Computed values

## C3H7NO2S (P212121)
rVV10 results
volume: 9.4 Å³/atom
experimental value: volume 9.40 Å³/atom (30 K, diffraction)

## trigonal La2Au6Al (P-3m1), +1.6% [0001] uniaxial strain
r²SCAN results
mean transverse strain: -0.716 %

## monoclinic Li5AsO5 (C2/m)
HSE06 results
electron effective mass: 0.59 m_e

## tetragonal Ni2Al3 (I4/mmm)
HSE06 results
volume: 12.5 Å³/atom